La$_2$SiN$_3$H (space group Immm, no. 71) by DFT-r2SCAN => volume 13 Å³ per atom
LiCuSbO$_4$ (space group Imma, no. 74) by DFT-r2SCAN => volume 11 Å³ per atom
BeMoO4 (space group I-4) by DFT-r2SCAN => volume 19 Å³ per atom
RaWO$_4$ (space group I4$_1$/a, no. 88) by DFT-r2SCAN => volume 18 Å³ per atom
MgMnSi2 (space group Pnma) by DFT-r2SCAN => volume 14 Å³ per atom
Li$_5$Nb$_3$O$_6$F$_2$ (space group Cm, no. 8), non-spin-polarized by DFT-r2SCAN => volume 10 Å³ per atom
Eu3AsBr3 (space group Pm-3m) by r²SCAN+rVV10 => volume 32 Å³ per atom
CeTi$_2$Si$_2$ (space group I4/mmm, no. 139) by DFT-PBE => volume 19 Å³ per atom
SrMg$_5$N$_4$ (space group P$\bar{3}$m1, no. 164) by DFT-r2SCAN => volume 13 Å³ per atom
EuMgAu (space group Pnma, no. 62) by DFT-PBE => volume 25 Å³ per atom
Sr(N3)2 (space group I41/amd) by DFT-r2SCAN => volume 16 Å³ per atom
La$_4$O$_4$S$_3$ (space group Amm2, no. 38) by vdW-DF-cx => volume 19 Å³ per atom
CaCr$_2$Cl$_6$ (space group P$\bar{1}$, no. 2) by r²SCAN+rVV10 => volume 24 Å³ per atom
K$_3$Ni$_2$Cl$_2$F$_5$ (space group I4/mmm, no. 139) by DFT-r2SCAN => volume 16 Å³ per atom
barium telluride (space group Cmcm, no. 63) by DFT-PBE => volume 41 Å³ per atom [measured: BaTe (Fm-3m): volume 42.62 Å³/atom (diffraction)]
Hf(TeO$_3$)$_2$ (space group P2$_1$/c, no. 14) by DFT-PBE => volume 19 Å³ per atom
NaGeSbO5 (space group C2/c) by DFT-PBE => volume 13 Å³ per atom [measured: volume 12.40 Å³/atom (diffraction)]
Rb$_3$NiF$_5$ (space group P4/mmm, no. 123) by r²SCAN+U => volume 18 Å³ per atom
Ca2ThI6 (space group P3m1) by r²SCAN+rVV10 => volume 38 Å³ per atom
In2Te3 (space group R3m) by r²SCAN+rVV10 => volume 34 Å³ per atom [measured: In2Te3 (F-43m): volume 35.18 Å³/atom (diffraction)]
Na$_2$MoTcO$_6$ (space group I4/m, no. 87) by DFT-r2SCAN => volume 11 Å³ per atom
CaLaH$_5$ (space group P4/mmm, no. 123) by r²SCANh => volume 12 Å³ per atom
Rb$_2$Te$_2$ (space group P$\bar{6}$2m, no. 189) by r²SCAN+rVV10 => volume 47 Å³ per atom
UIrPtSi2 (space group P4/nmm) by DFT-r2SCAN => volume 17 Å³ per atom